Calculated properties

Calculations on SrAgSi (space group P63/mmc) (on the lattice of SrCuSi) with r2SCAN-L (remark: doubtful: the average over energy may be far from the value at the Fermi level itself, and can even change the other way) yield a density of states within about 0.2 eV of the Fermi level of 0.510 states/eV per atom. Calculations on L12 VPd3 with DFT-HSE06 (remark: doubtful) yield a highest zone-centre vibration of the computed cell of 237.5 cm⁻¹. Calculations on Mn2CoAl (space group F-43m) (-3% biaxial strain in the (110) plane) with DFT-HSE06 yield a computed band gap of 0.0 eV. With DFT-PBEsol, we obtain for ordered In0.5Ga0.25Al0.25Se (space group C2) a bulk modulus of 25 GPa. Calculations on MgMoRh2 (space group P4/mmm) with DFT-r2SCAN yield a volume of 15 Å³ per atom. Calculations on TaSe2H (space group R3m) with rev-vdW-DF2 yield an elastic constant C13 of 10.12 GPa, an elastic constant C33 of 41.78 GPa, an elastic constant C44 of 12.13 GPa and a Poisson's ratio (Hill average) of 0.234. Calculations on Zr8AgAuIn2 (space group C2/m) (+3% biaxial strain in the (001) plane) with DFT-HSE06 yield a volume of 22 Å³ per atom. With PET-OMat-S (machine-learned potential), we obtain for Nb4Rh4Sn3Sb (space group P-43m) (+0.5% biaxial strain in the (111) plane) an energy relative to the unstrained cell of 0.861 meV/atom and a mean in-plane stress, positive in tension of 1.315 GPa. Calculations on LaGaTeSe (space group Pmc21) with DFT-r2SCAN yield a mean electron effective mass of 0.48 electron masses. Calculations on TiAg (space group P-3m1) (4 + 4 superlattice) with PET-OMat-S (machine-learned potential) yield a volume of 18 Å³ per atom. In experiments on TiAg (P4/mmm), the volume is 17.17 Å³/atom (diffraction). With MACE-MPA-0 (machine-learned potential), we obtain for La6CuNi3 (space group Amm2) a volume of 26 Å³ per atom. Calculations on LiTaPtCd (space group F-43m) with DFT (LDA) yield a formation energy of -0.3 eV per atom. With r2SCAN+rVV10, we obtain for Ni2PtB3 (space group C2/m) a computed band gap of 0.0 eV. Calculations on GaAl5N5P (space group P3m1) with DFT-PBEsol (remark: without LO-TO splitting) yield a highest zone-center phonon frequency of 783 cm⁻¹. Calculations on Ag2SnPbBr6 (space group Cm) with DFT-PBEsol yield a mean distance from Sn to its 6 nearest neighbours of 2.980 Å and a mean distance from Pb to its 6 nearest neighbours of 3.028 Å. Calculations on LaZr2Ir2 (space group I4/mmm) (at 1 GPa) with PET-MAD-S 1.6 (machine-learned potential) yield a lowest optical phonon at the zone centre (negative if imaginary) of 60.51 cm⁻¹. With DFT-r2SCAN, we obtain for Sr3BPO3 (space group P63/mmc) (remark: without LO-TO splitting) a highest zone-center phonon frequency of 1255 cm⁻¹. With PET-OMAD-S (machine-learned potential), we obtain for Li3Ti3Ir3SnSi2 (space group Imm2) (+0.75% biaxial strain in the (100) plane) an energy relative to the unstrained cell of 1.422 meV/atom and a mean in-plane stress, positive in tension of 2.208 GPa. With DFT-r2SCAN, we obtain for molybdenum trisulfide (MoS3) (space group Imma) a density of states within about 0.4 eV of the Fermi level of 0.632 states/eV per atom and a highest zone-centre vibration of the computed cell of 455.6 cm⁻¹. With PET-MAD-S 1.6 (machine-learned potential), we obtain for PbSnSSe (space group R-3m) (-1% biaxial strain in the (0001) plane) an energy relative to the unstrained cell of 1.106 meV/atom and a mean in-plane stress, positive in tension of -0.652 GPa. Calculations on cuprous chromite (CuCrO2) (space group Cmcm) (at 6 GPa) with DFT-r2SCAN yield a net magnetic moment of 0.0 μB per atom. With BEEF-vdW, we obtain for Rh3CuAl4 (space group P4/mmm) a density of states within about 0.2 eV of the Fermi level of 0.240 states/eV per atom. Calculations on BaAg2AlS4 (space group I222) with vdW-DF-C09 yield a volume of 22 Å³ per atom. Calculations on CsRbLi4BiSb (space group Pmm2) with DFT-r2SCAN (remark: doubtful) yield a hole mass (harmonic mean over directions) of 0.327 m_e. With DFT-r2SCAN, we obtain for MgZnO2 (space group P4/mmm) a lattice constant a of 3.001 Å, a lattice constant c of 4.234 Å, a density of 5.300 g/cm³, a mean distance to the nearest neighbour of 2.117 Å, a shortest distance from Mg to its first shell of neighbours of 2.117 Å and a longest distance from Mg to its first shell of neighbours of 2.122 Å. With DFT-PBEsol, we obtain for CaAl2Ge2O8 (space group P-3) a lowest optical phonon at the zone centre (negative if imaginary) of 93.64 cm⁻¹, a mean electronic relative permittivity of 2.897, a mean lattice thermal conductivity at 300 K of 3.978 W/(m K), a lattice thermal conductivity across the c axis at 300 K of 4.382 W/(m K), a lattice thermal conductivity along the c axis at 300 K of 3.170 W/(m K) and a mean lattice thermal conductivity at 300 K with a single isotope of each element of 3.999 W/(m K). Calculations on ordered GeS1.75Te0.25 (space group R3m) with DFT-HSE06 yield a volume of 21 Å³ per atom. With DFT-PBEsol, we obtain for Rh4Sn3Pb5 (space group P-43m) (+2.4% uniaxial strain along [110], other dimensions held) a lowest optical phonon at the zone centre (negative if imaginary) of 43.27 cm⁻¹. With DFT-PBEsol, we obtain for Rb2PdF5 (space group P4/mmm) (+1.2% biaxial strain in the (100) plane) (remark: without LO-TO splitting) a highest zone-center phonon frequency of 537 cm⁻¹. Calculations on LaAlSn (space group P-6m2) with DFT (LDA) yield a formation energy of -0.6 eV per atom. With PET-OMat-S (machine-learned potential), we obtain for In4BAs3Sb2 (space group Cm) an elastic Debye temperature of 239.3 K. With DFT-PBEsol, we obtain for Ag4TiS4 (space group I-42m) (remark: without LO-TO splitting) a highest zone-center phonon frequency of 387 cm⁻¹.